Computed values

formula  symmetry  system  functional  remark  result  measured
W7Nb  P-4m2  -  GFN1-xTB (tight binding)  -  V/N 17.4 Å^3/atom  -
Al3B4N6P  Imm2  +3% biaxial strain in the (100) plane, other dimensions held  GGA-PBE  -  average DOS within approximately ±0.4 eV of the Fermi level 0.083 states/eV per atom; energy difference ΔE with respect to the unstrained lattice 26.52 meV atom⁻¹; average in-plane stress (σxx + σyy)/2 (tensile > 0) 15.50 GPa  -
hexagonal germanium carbide  P6_3/mmc  -  GFN1-xTB (tight binding)  doubtful: it relaxed to a cell whose proportions differ from the given one's by over 8%  lowest zone-centre optic mode frequency (negative when imaginary) 19.19 cm^-1  -
rhombohedral SrLi3AuSb2  R3m  -  MACE-MPA-0 (machine-learned potential)  without LO-TO splitting  highest Γ-point phonon frequency 368 cm^-1  -
trigonal CdSiCS  P3m1  -1% [0001] uniaxial strain  HSE  -  calculated bandgap 1.67 eV  -
klockmannite copper monoselenide  -  biaxially strained by +0.75% in the (0001) plane  r²SCAN  -  average DOS within approximately ±0.4 eV of the Fermi level 0.342 states/eV per atom; energy difference ΔE with respect to the unstrained lattice 1.192 meV atom⁻¹; average in-plane stress (σxx + σyy)/2 (tensile > 0) 1.431 GPa  -
monoclinic scandium tantalate  P2_1  biaxially strained by +1.5% in the (100) plane  GGA-PBEsol  -  effective mass of electrons 1.70 m₀  -
1T-niobium ditelluride  P-3m1  biaxially strained by -1.5% in the (0001) plane  PBE+D3(BJ)  -  average DOS within approximately ±0.2 eV of the Fermi level 0.669 states/eV per atom; average Fermi velocity 4.611 10⁵ m/s; energy difference ΔE with respect to the unstrained lattice 4.559 meV atom⁻¹; average in-plane stress (σxx + σyy)/2 (tensile > 0) -1.985 GPa  -
SnGe4Se5  Cm  -  GGA-PBEsol  -  V/N 22.8 Å^3/atom  -
monoclinic In4Te5S  Cm  -  SevenNet-l3i5+D3(BJ) (machine-learned potential)  -  V/N 34.0 Å^3/atom  -
orthorhombic Fe2CoPd  Cmmm  biaxially strained by -1% in the (010) plane  GGA-PBEsol  -  average DOS within approximately ±0.2 eV of the Fermi level 0.758 states/eV per atom; spin polarization near the Fermi level -56.79 %; maximum spin magnetic moment on a single atom 2.774 Bohr magnetons; average in-plane stress (σxx + σyy)/2 (tensile > 0) -0.891 GPa  -
cubic indium(III) nitride  F-43m  biaxially strained by -4.5% in the (001) plane  PET-OMAD-S+D3(BJ) (machine-learned potential)  -  energy difference ΔE with respect to the unstrained lattice 28.22 meV atom⁻¹; average in-plane stress (σxx + σyy)/2 (tensile > 0) -6.912 GPa  -
tetragonal cadmium silicon arsenide  I-42d  at the lattice parameters of ZnSiAs2  PBE+D2  -  hole effective mass mh* harmonically averaged over directions 0.163 m₀  -
orthorhombic calcium magnesium oxide  Imma  -  SevenNet-0 (machine-learned potential)  -  V/N 12.0 Å^3/atom  -
monoclinic CoIrNi2CuAl5  Pm  -  GGA-PBE  doubtful: it includes the strain energy of another functional's geometry  formation energy -0.59 eV atom⁻¹  -
CdZnSi4O10  Amm2  -  r²SCAN  -  V/N 10.0 Å^3/atom  -
orthorhombic MoFeNi2  Pmmm  -  GGA-PBEsol  -  lattice constant a 2.543 Å; unit cell dimension b 3.672 Å; c-axis lattice parameter 5.013 Å; density 9.550 g/cm^3; average distance from each atom to its closest neighbor 2.465 Å; shortest Fe nearest-neighbour distance 2.506 Å  -
rhombohedral Ga3Al4NAs6  R3m  -  r²SCAN  doubtful: the gap is so narrow that the bands may be inverted  hole effective mass mh* harmonically averaged over directions 0.184 m₀  -
orthorhombic WMoN2  Pmm2  biaxially strained by +1% in the (001) plane  GGA-PBE  -  calculated bandgap 0.00 eV  -
trigonal TiGeSi2O8  P3m1  pressure: 10 GPa  r²SCAN  doubtful  effective mass of electrons 5.50 m₀  -
ZrWC2  P-6m2  -  r²SCAN  -  V/N 11.7 Å^3/atom  -
monoclinic tricobalt tetraselenide  -  -  MACE-MPA-0 (machine-learned potential)  -  V/N 16.4 Å^3/atom  volume 16.29 Å³/atom (diffraction)
trigonal ScYGaN3  P3m1  -  PET-OMAD-S (machine-learned potential)  -  arithmetic mean of the Voigt and Reuss shear moduli 71.75 GPa; Hill Young's modulus EH 190.8 GPa; elastic stiffness coefficient c11 333.0 GPa; elastic stiffness coefficient c12 138.7 GPa; elastic stiffness coefficient c13 92.95 GPa; elastic stiffness coefficient c33 364.9 GPa  -
tetragonal K2TaNbO6  P4mm  biaxially strained by -0.8% in the (001) plane  HSE06@PBE  -  calculated smallest direct gap 4.358 eV  -